formula & space group & method & atomic volume [Å³/atom] & experimental value \\
\hline
ZnBeTe2 & I-42d & r2SCAN+rVV10 & 25.1 & - \\
TiGe2O6 & P42/mnm & HSE06 & 9.6 & - \\
Ti$_3$Ga$_2$N$_2$ & P6$_3$/mmc, No. 194 & r²SCAN & 12.8 & - \\
Be$_{27}$PoS$_{26}$ & R3m, No. 160 & r²SCAN & 14.9 & - \\
Ta$_4$PtZn$_2$ & Immm, No. 71 & r²SCAN & 16.4 & - \\
Ge3As4 & P-43m & HSE06 & 23.3 & - \\
SiO$_2$ (silicon(IV) oxide) & P-62c, No. 190 & r²SCAN & 18.8 & SiO2 (P3121): volume = 12.58 Å³/atom (diffraction) \\
Ti$_3$Mo$_2$Tc$_2$ & Cmcm, No. 63 & r²SCAN & 15.2 & - \\
ScHfAl & Cmmm, No. 65 & r²SCAN & 20.2 & - \\
CsTi18Mo3C18O6 & P-62m & r²SCAN & 11.6 & - \\
AcSCl & Pnma & r2SCAN+rVV10 & 29.0 & - \\
In$_2$O$_3$ (diindium trioxide) & Pbcn, No. 60 & HSE06 & 12.3 & In2O3 (R-3c): volume = 12.61 Å³/atom (diffraction) \\
Ba$_2$Sc$_8$In$_2$Ga$_2$O$_3$ & I4/mmm, No. 139 & r²SCAN & 20.8 & - \\
Pt$_2$GaO$_6$ & P4$_2$/mnm, No. 136 & PBEsol & 10.5 & - \\
gamma-molybdenum monocarbide & - & LDA & 10.0 & - \\
YI$_2$ & P-3m1, No. 164 & r2SCAN+rVV10 & 35.7 & - \\
LiIr2Pt2 & P-3m1 & LDA & 13.8 & - \\
spinel cadmium orthosilicate & - & HSE06 & 11.7 & - \\
Sc$_3$Ge$_{10}$SbTe$_{16}$ & P-1, No. 2 & r2SCAN+rVV10 & 28.2 & - \\
TiTaC & P-1 & r²SCAN & 13.5 & - \\
Ta$_2$WAu & P4/mmm, No. 123 & r²SCAN & 17.2 & - \\
CuZnAl$_2$GeSi$_2$BN$_8$ & P2, No. 3 & HSE06 & 9.6 & - \\
Ba7CuNb16O48 & Pm & r2SCANh & 13.7 & - \\
rhombohedral Ba$_2$BiTaO$_6$ & - & HSE06 & 15.7 & - \\
Y$_4$Si$_9$ & P1, No. 1 & r2SCAN+rVV10 & 20.1 & - \\
IrPtSi & F-43m, No. 216 & r²SCAN & 14.9 & - \\
Pd$_{13}$Be$_{11}$Ga$_2$ & P4/mmm, No. 123 & r²SCAN & 11.6 & - \\
Na$_2$PtSe$_2$ & Cmc2$_1$, No. 36 & r2SCAN+rVV10 & 22.0 & - \\
NaNpO$_4$ & Cmmm, No. 65 & r²SCAN & 14.2 & - \\
Ba$_2$BeSb$_2$ & Ibam, No. 72 & r2SCAN+rVV10 & 33.8 & - \\
Sc$_2$Sn$_3$Br$_{12}$ & Ia-3d, No. 230 & r2SCAN+rVV10 & 29.4 & - \\
InSb3O6(PO4)2 & R-3m & r2SCAN+rVV10 & 13.1 & - \\